First-principles data

Task: estimate the GW (G0W0@PBE) result for fluorite-type silicon(IV) oxide [No. 225].
Answer: computed minimum direct band gap 3.598 eV
In experiments on SiO2 (P42/mnm), the optical gap is 8.75 eV (single crystal, 290 K, optical absorption threshold).

Q: What does HSE06 hybrid DFT give for Sc4In3N7 [No. 12] (ε_[010] = -1%, uniaxial)?
A: The computed minimum direct band gap is 2.902 eV.

Task: estimate the r2SCAN meta-GGA result for Cu2ScAlO4 [No. 12] (ε_[010] = +0.5%, uniaxial).
Answer: E_strain 0.140 meV/atom and uniaxial tensile stress (negative in compression) 1.044 GPa

Q: What does MACE-MPA-0+D3(BJ) (machine-learned potential) give for Hf2TiO6 [P-3m1]?
A: The volume is 10 A^3/atom.

Q: What does GGA-PBEsol give for ZrNb4VN6 [P3m1] (at 12 GPa)?
A: The near-Fermi-level density of states (DOS, window half-width ≈ 0.4 eV) is 0.504 states/eV per atom.

Q: What does MACE-MPA-0 (machine-learned potential) give for titanium(IV) oxide [No. 152] (ε_[1-100] = +0.8%, uniaxial)?
A: The E_strain is 0.159 meV/atom and the uniaxial tensile stress (negative in compression) is 0.323 GPa.

Q: What does SevenNet-l3i5 (machine-learned potential) give for Sn3Zn2S5 [No. 139]?
A: The lowest zone-centre optic mode frequency (negative when imaginary) is -111.6 cm⁻¹.

Task: estimate the r2SCAN meta-GGA result for HfZr2Ti3N6 [No. 8].
Answer: volume 11 A^3/atom